Computed values

r2SCANh predicts that Sn3Ti12GeO32 [C2, No. 5] has a calculated band gap in the presence of spin-orbit coupling of 3.69 eV, a volumetric mass density of 5.06 g/cm3 and an energy relative to the most stable decomposition products of 29 meV/atom.

a Pourbaix diagram (r2SCAN, with tabulated energies of ions and oxides) predicts that SnSr4O6 [R-3c, No. 167] (pH: 7) has a ΔG_pbx (pH 7, 1.23 V) of 0.66 eV atom⁻¹, a fraction of non-O, non-H atoms dissolved or released as gas at pH 7 and 1.23 V of 80 % and a V(O-containing solid products)/V(parent) at pH 7, E = 1.23 V of 0.2.

DD-RSH-CAM with spin-orbit coupling gives Ag2In2Se3S [C2] a calculated band gap of 1.50 eV.

DFT-r2SCAN gives a neutral Ni vacancy in TiNiIr2 [P4/mmm] (Ni-rich) a formation enthalpy of 2.75 eV.

DFT-r2SCAN predicts that the CoTcTi2 (3 1 1) surface [Fm-3m, No. 225] has an E_vac − EF of 3.59 eV.

HSE06, on the structure from r2SCAN+U, of the electrons alone, at long wavelengths predicts that Ni-diopside (NiCaSi2O6) has a real part of the refractive index of 1.740 and a birefringence δ of 0.037. Experimentally, it has a refractive index of 1.7742 (clinopyroxene, at 589 nm, greatest principal value).

r2SCAN+rVV10 predicts that Al3BC3 [P6_3/mmc, No. 194] has a rigidity modulus of 60 GPa and an elastic modulus of 160 GPa. As measured, Al3BC3 (phase not stated) has a shear modulus of 64 GPa (ceramic) and a Young's modulus of 163 GPa (ceramic).

DFT-r2SCAN predicts that InAlO3 [R-3] has a rigidity modulus of 98 GPa and an elastic modulus of 254 GPa.

RPBE gives the Au3Pd (1 1 1) surface [I4/mmm, No. 139] a surface energy γ of 0.78 J m⁻².

band alignment in G0W0 (on r2SCAN's bands) predicts that the Al2CO (10-10) surface [P6_3mc, No. 186] has a G0W0 ionization potential of the most stable surface of 6.02 eV and a depth of the G0W0 conduction band minimum below the vacuum level at the most stable surface of 2.93 eV.

DFT-r2SCAN predicts that Zr3Hf2N4 [P-3m1, No. 164] has a particle elongation (Gibbs–Wulff construction) of 1.03, a flatness of the equilibrium crystal shape of 1, a dominant facet family's share of the equilibrium crystal shape (ECS) area of 91 %, an area-weighted mean surface energy from the Wulff construction of 1.673 J m⁻², an energy of formation for a particle 5 nanometres in size of -1.551 eV atom⁻¹ and a sphericity of the equilibrium crystal shape of 0.83.

DFT-r2SCAN gives V_Ta⁰ in TaSr2N3 [C2/c, No. 15] a change in net spin moment caused by a single vacancy of 1 μ_B.

DFT-r2SCAN gives the Al2AuZr (2 2 1) surface [P4/mmm, No. 123] a surface energy γ of 1.65 J m⁻².

r2SCAN+rVV10 gives Ge5TeSe4 [C2/m, No. 12] a rigidity modulus of 48 GPa and an elastic modulus of 113 GPa.

DFT-PBEsol predicts that the Sn3NiHf5 (21-30) surface [P6_3/mcm, No. 193] (spin-unpolarized) has a surface energy γ of 1.71 J m⁻².

DFT-r2SCAN predicts that Zr5Sn3 [P63/mcm] has a formation energy from the elements of -0.63 eV atom⁻¹. Experimentally, Zr5Sn3 (P63/mcm) has a formation enthalpy of -570 kJ/mol.

DFT-HSE06 gives Zn2CdMgTe4 [I-42m, No. 121] a calculated band gap of 2.16 eV.

r2SCAN+D4 gives the Ir2Y4Cl (0001) surface [R-3m, No. 166] a nitrogen adsorption energy E_ads using this trial's XC functional of -1.33 eV.

r2SCAN, against HSE06's band edges predicts that Sr_Ga in Al7GaN8 [Cm, No. 8] has an acceptor ionization energy of 1.72 eV, a min(ET − EV, EC − ET) for the deepest defect level of 1.72 eV, a defect-related photoluminescence (PL) peak energy of 2.77 eV and a classical energy barrier to non-radiative capture at the defect of 2.63 eV.

r2SCANh gives MoAl7Ag8O16 [P-3m1, No. 164] (remark: the magnetic order is undecided) a maximum local moment m_max of 1.60 μ_B and a saturation magnetic polarisation Js of 0.00 T.

r2SCAN+U+rVV10 predicts that Fe8MgCa4O17 [P1, No. 1] has a calculated band gap of 1.18 eV.

GLLB-SC gives HfCs2F6 [P-3m1, No. 164] a calculated GLLB-SC band gap of 12.75 eV.

DFT-r2SCAN predicts that CaSiP2 [I-42d] has a calculated direct band gap of 1.84 eV.

DFT (LDA) gives BiZr [Cmcm, No. 63] a formation energy from the elements of -0.48 eV atom⁻¹.